First-principles data

| formula | space group | theory | calculated energy band gap [eV] | experiment |
|---|---|---|---|---|
| MnTiVSe2S2 | #8 | HSE | 0.96 | - |
| WMoS4 | #38 | GW (G0W0 from r2SCAN) | 1.52 | WMoS4 (alloy, P63/mmc): band gap = 1.4 eV (photoluminescence at ambient conditions) |
| SrSnSi3O9 | #188 | HSE | 5.73 | - |
| C13H9Cl2N5O2S | P-1 | HSE | 4.52 | - |